Crystal	Space group	Case	measured	Functional	Result
MgAl2S4 (magnesium aluminum sulfide)	R3m, rhombohedral	-	MgAl2S4 (Pnma): band gap 4.33 eV (single crystal, 13 K, optical absorption)	hybrid DFT (HSE06)	calculated band gap 1.23 eV
RbTaWO6 (rubidium tantalum tungsten oxide)	Ima2, orthorhombic	temperature: 1200	-	PET-MAD, by heating in classical dynamics	temperature of its mean structure's first change of symmetry in dynamics under a universal potential 1012 K
P2Br4	P-1, triclinic	-	-	r2SCAN+D4	calculated band gap 2.27 eV
LaRh3Si2 (lanthanum rhodium silicide)	P6/mmm, hexagonal	-	-	DFT (r2SCAN)	volume 16.6 Å³ per atom
YCu2Si2 (yttrium copper silicide)	I4/mmm, tetragonal	-	-	DFT (PBE)	magnetic moment 0.00 μB per atom
Ba3P14 (barium phosphide)	P-4m2, tetragonal	-	-	r2SCAN+rVV10	formation energy -0.57 eV per atom
PtGaI7 (platinum gallium iodide)	Cm, monoclinic	-	-	r2SCAN+D4	volume 40.0 Å³ per atom
Ta3W2Al3	P63/mcm	-	-	DFT (PBE)	volume 16.6 Å³ per atom
EuSiO3	P212121	-	-	DFT (r2SCAN)	largest atomic moment 6.74 μB; magnetisation 1.15 T; lead of parallel spins over the best other order 2 meV per magnetic atom
MoI3 (molybdenum iodide)	P63/mcm, hexagonal	-	-	r2SCAN+U	density 4.81 g/cm³
Ni6H (nickel hydride)	P-31m, trigonal	-	-	DFT (PBEsol)	phonon-limited resistivity at 300 K along the best direction 4.43 μΩ cm; mean spin polarisation of a current that phonons alone scatter 81 %; size of the mean spin polarisation of a current that phonons alone scatter 81 %; largest spin polarisation along any direction of a current that phonons alone scatter 84 %
KFe3O6 (potassium iron oxide)	Cmcm, orthorhombic	-	-	r2SCAN+U	volume 14.5 Å³ per atom
CaPdSn2	Cmcm	-	-	DFT (r2SCAN)	formation energy -0.69 eV per atom
LiLaOTe	P4/nmm, tetragonal	-	-	r2SCAN+rVV10	volume 21.4 Å³ per atom
Ti4VO5 (titanium vanadium oxide)	C2/m, monoclinic	-	-	DFT (r2SCAN)	bulk modulus 197 GPa
NdNi4B (neodymium nickel boride)	P6/mmm, hexagonal	-	-	DFT (PBE)	formation energy -0.42 eV per atom